| Crystal | Space group | Case | Method | Remark | Computed band gap E_g [eV] | measured |
|---|---|---|---|---|---|---|
| Si₂GeN₄ | P2₁/m | +1.2% biaxial strain in the (100) plane | HSE06@PBE | - | 4.95 | - |
| Al₂PAs | R3m | +3.6% biaxial strain in the (0001) plane, other dimensions held | PBE0 | - | 2.83 | - |
| cobalt monoboride (CoB) | Cmcm | +2.4% uniaxial strain along [100] | r2SCAN | - | 0.00 | unstrained CoB (Pnma): band gap = 0 eV (a metal, no gap) |
| Sc₃InAl₂N₆ | Cm | - | SCAN | - | 2.62 | - |
| YSc₂InN₄ | P2/m | +1.5% shear strain between [100] and [010] | r2SCAN+D3(BJ) | - | 1.17 | - |
| NaAgO | F-43m | -1% biaxial strain in the (001) plane | SCAN | - | 0.00 | - |
| cubic perovskite lead hafnium oxide | - | - | HSE03 | - | 3.34 | PbHfO3 (perovskite, Pbam): band gap = 3.4 eV (optical measurement) |
| CdHgSTe | P3m1 | -1.5% biaxial strain in the (0001) plane | PBE0 | doubtful: the run may have ended in a false, metastable or unconverged electronic or spin state | 0.68 | - |